Computed values

* Li2Ba2SbBi in P-6m2, (11-20) surface, 9.8 Å film: r2SCAN ionization potential 3.24 eV
* K$_{5}$H$_{4}$F in Immm, (100) facet, film 5.9 angstroms in thickness: PBEsol ionization potential 3.45 eV
* InGa3AsSb3 in R3m, (11-20) surface, 6.5 Å film: LDA ionization potential 4.88 eV
* LiBaBi in P6$_{3}$/mmc, (11$\bar{2}$0) facet, film 7.5 angstroms in thickness: mBEEF ionization potential 3.45 eV
* K$_{4}$AgCl$_{5}$ in I4, (100) facet, film 4.8 angstroms in thickness: HSE06 ionization potential 5.95 eV
* Ga$_{2}$NP in Cm, (010) facet, film 7.0 angstroms in thickness: LDA ionization potential 5.20 eV
* Cu$_{2}$SnBr$_{6}$ in R$\bar{3}$, nanosheet, 4-layer stack: HSE06+D3 ionization potential 6.75 eV
* Rb$_{2}$YScS$_{4}$ in P$\bar{3}$m1, (11$\bar{2}$0) facet, film 9.8 angstroms in thickness: PBEsol ionization potential 4.22 eV
* MoGaO4 in I41md, (110) surface, 6.9 Å film: HSE03 (remark: doubtful: this k-mesh is coarse for a metal) ionization potential 6.04 eV
* ZrS$_{2}$I$_{2}$, substitutional Te on the S site (Te$_\text{S}$) (site 2 of 2) in a sheet, site fraction 1/12: LDA ionization potential 6.04 eV
* K2PtH4 in P42/mnm, (100) surface, 8.3 Å film: TM ionization potential 4.69 eV
* Mg$_{2}$V$_{2}$O$_{7}$ in C2/m, (110) facet, film 15.1 angstroms in thickness: r²SCAN+D3(BJ) ionization potential 7.80 eV
* Li2PbGeSe4 in I-42m, (100) surface, 6.8 Å film: PBEsol ionization potential 6.07 eV
* Sn3Se4 in C2/m, (110) surface, 7.6 Å film: r²SCAN+D3(BJ)-ATM ionization potential 5.20 eV
* SnTaNbO6 in Cm, (010) surface, 5.8 Å film: HSE06 ionization potential 7.49 eV
* InGa$_{2}$N$_{2}$As in P3m1, (11$\bar{2}$0) facet, film 5.3 angstroms in thickness: optB88-vdW ionization potential 5.00 eV
* Mg$_{3}$SnSe$_{4}$ in I$\bar{4}$2m, (100) facet, film 15.4 angstroms in thickness: r2SCAN ionization potential 5.52 eV
* Mg2Zn3S3Te2 in R3m, (11-20) surface, 6.1 Å film: HSE06 ionization potential 6.14 eV
* AuCoF$_{6}$ in P$\bar{1}$, nanosheet, 3-layer stack: rMS-RPBEl ionization potential 8.13 eV
* RhSbS$_{3}$ in P2$_{1}$/m, nanosheet, 3-layer stack: HISS ionization potential 5.66 eV
* LuVO$_{4}$, (001)-cut slab, thickness: approx. 8 Å, indexing: ordered cell: r2SCAN ionization potential 7.67 eV
* Li3SbNi2O6 in C2/m, (010) surface, 13.4 Å film: r²SCAN+rVV10 ionization potential 5.11 eV
* WMoSSe$_{3}$, nanosheet: r²SCAN-L (remark: doubtful) ionization potential 5.58 eV
* CaTlBr$_{3}$, nanosheet: HISS ionization potential 7.44 eV
* SrTiO$_{3}$ in R$\bar{3}$, (10$\bar{1}$1) facet, film 13.3 angstroms in thickness: r²SCAN+D3(BJ) ionization potential 4.93 eV [experiment: SrTiO3 (cubic perovskite, Pm-3m): ionisation energy = 7.5 eV ((001) face, photoelectron spectroscopy)]
* LiInI$_{4}$O$_{12}$, nanosheet: LDA ionization potential 7.26 eV
* Al2WO6 in P-31m, (11-20) surface, 4.8 Å film: HLE17 ionization potential 9.17 eV
* Rb2CrCl4 in I4/mmm, (100) surface, 5.0 Å film: r2SCAN ionization potential 4.28 eV
* NiAs-type BaO in P6$_{3}$/mmc, (11$\bar{2}$0) facet, film 7.5 angstroms in thickness: HSE06 ionization potential 2.48 eV [experiment: BaO (Fm-3m): ionisation energy = 5 eV (photoemission threshold)]
* TbHO2 in P21/m, (010) surface, 3.6 Å film: HSEsol ionization potential 4.86 eV
* CsKPdH$_{2}$ in I4mm, (110) facet, film 9.0 angstroms in thickness: HSEsol ionization potential 3.38 eV
* CaMgS$_{2}$, (001)-cut slab, ≈8-Å-thick layer with the outermost Mg substituted by Cd, indices in the ordered crystal's lattice basis: HSE06 ionization potential 5.74 eV